Calculated properties

Cu3VO4 in I-42m by r2SCAN → calculated band-gap energy 0.41 eV [expt.: optical gap 1.17 eV (roughly, at an unstated temperature, by diffuse reflectance, on a powder)]